{"compound": "triclinic TmY7Ac8O24", "space_group": "P-1, no. 2", "method": "DFT (r2SCAN)", "bulk modulus K [GPa]": 141}
{"compound": "NaGaSn3", "space_group": "Pnma", "method": "HSE06+D3", "volume [A^3/atom]": 26.7}
{"compound": "tetragonal Cd2NiO4", "space_group": "P4_122, no. 91", "system": "temperature: 600, carriers: holes, doping: 19", "method": "r2SCAN+U", "μ_h (AMSET, 600 K, second-best axis) [cm²/Vs]": 1, "Fröhlich scattering fraction for holes in the impurity-free crystal at 600 K [%]": 99, "polar optical phonon scattering rate of holes in the pure crystal at 600 K [per ps]": 338.9, "μ_p from AMSET at 600 K and 10¹⁹ holes/cm³ [cm²/Vs]": 1, "AMSET electrical conductivity at 600 K for a hole concentration of 10¹⁹ cm⁻³ [S/cm]": 1, "maximum p-type power factor along the best axis at 600 K from AMSET [μW/(cm K²)]": 7.3}
{"compound": "monoclinic HgGaF5", "space_group": "C2/c, no. 15", "system": "carriers: electrons", "method": "HSE06 with spin-orbit coupling where it matters, at 300 K", "electron density-of-states effective mass (HSE06) [m_e]": 0.48}
{"compound": "tetragonal Pd2Ag11Zn7", "space_group": "P4/mmm, no. 123", "method": "DFT-PBEsol", "mass density [g cm⁻³]": 10.03, "density of states at the Fermi energy [per eV per atom]": 0.33}
{"compound": "trigonal Ti9N8", "space_group": "P-31m, no. 162", "method": "DFT (r2SCAN)", "mass density [g cm⁻³]": 5.30, "E_compound − E_competing phases [meV per atom]": 3, "cohesive energy per atom [eV per atom]": 6.62, "density of states at the Fermi energy [per eV per atom]": 0.38}
{"compound": "cubic ScN", "method": "r2SCANh", "total (electronic + ionic) dielectric constant": 44.5, "experimental value": "ScN (Fm-3m): static permittivity = 29.5 (film, spectroscopic ellipsometry)"}
{"compound": "rock salt SrTe", "space_group": "Fm-3m, no. 225", "method": "DD-RSH-CAM with spin-orbit coupling", "calculated DD-RSH-CAM minimum direct gap minus fundamental gap [eV]": 0.86}